Calculated properties

La2Ir2I (space group P63/mmc) by DFT-PBE (remark: without LO-TO splitting) -> top optical phonon 209 cm-1
KLiTe (space group P4/nmm) by DFT-PBE (remark: without LO-TO splitting) -> top optical phonon 325 cm-1
CdZnTe$_2$ (space group P3m1, trigonal) by DFT (LDA) (remark: without LO-TO splitting) -> top optical phonon 183 cm-1
ScZnInO$_4$ (space group R3m, rhombohedral), -2.4% uniaxial strain along [11-20] by DFT-PBEsol (remark: without LO-TO splitting) -> top optical phonon 645 cm-1
PbO, two-dimensional crystal by rev-vdW-DF2 (remark: without LO-TO splitting) -> top optical phonon 488 cm-1
tetragonal perovskite BaTiO$_3$, +0.75% biaxial strain in the (100) plane by DFT-PBEsol (remark: without LO-TO splitting) -> top optical phonon 522 cm-1; vs experiment: unstrained BaTiO3 (tetragonal perovskite, P4mm): highest zone-centre phonon = 520 cm⁻¹ (powder, 300 K, Raman spectroscopy)
PbSi$_4$Ge$_5$ (space group Imm2, orthorhombic) by SevenNet-0 (machine-learned potential) (remark: without LO-TO splitting) -> top optical phonon 387 cm-1
CeRu4P12 (cerium ruthenium phosphide) (space group Im-3, #204), under 8 GPa by DFT-r2SCAN (remark: without LO-TO splitting) -> top optical phonon 447 cm-1